Formula; Space group; System; experiment; Functional; Remark; Calculated band gap [eV]
alpha-CaB4O7; -; -; -; DFT-PBEsol; -; 5.7
tetragonal Na3SbS4; -; -; -; B3LYP; -; 3.4
Rb4Ge(P2S6)2; C2/c; based on the r²SCAN-rVV10 crystal structure; Rb4Ge(P2S6)2 (monoclinic): band gap 3.0 eV; DFT-HSE06; -; 3.2
Li2MoO3(TeO3); P21/c; geometry: r2SCAN; -; DD-r2SCANH with spin-orbit coupling; -; 5.2
orthorhombic LaFeO3; Pnma; -; -; PBE+D3; -; 0.7
KCN; Pmmn; -; -; MS2; -; 5.9
Ruddlesden-Popper Ba2ZrS4; -; based on the r²SCAN-rVV10 crystal structure; -; LC-ωPBE; -; 6.0
scheelite HfGeO4; -; -; -; DFT-PBEsol; -; 4.2
CsVO3; Pbcm; -; optical gap 3.4 eV (approximate absorption edge); HSEsol; -; 4.8
KF; Fm-3m; on the r2SCAN structure; optical gap 9.8 eV (lowest absorption peak); DD-RSH-CAM; -; 12.7
Cs3As; P63cm; -; -; B3LYP; -; 0.6
normal spinel MgAl2O4; -; geometry: r2SCAN; -; HSE06 with spin-orbit coupling; -; 7.2
MgO; Fm-3m; on the r2SCAN structure; band gap 7.8 eV (rock-salt, approximate); QSGW with the vertex; -; 8.7
CsTmCdTe3; Cmcm; -; band gap 2.01 eV (orthorhombic); r2SCAN+D4; 4f levels left out; 1.9
LiClO4; Pnma; -; -; DFT (LDA); -; 6.3
beta-KBH4; -; -; -; r2SCAN+D4; -; 6.5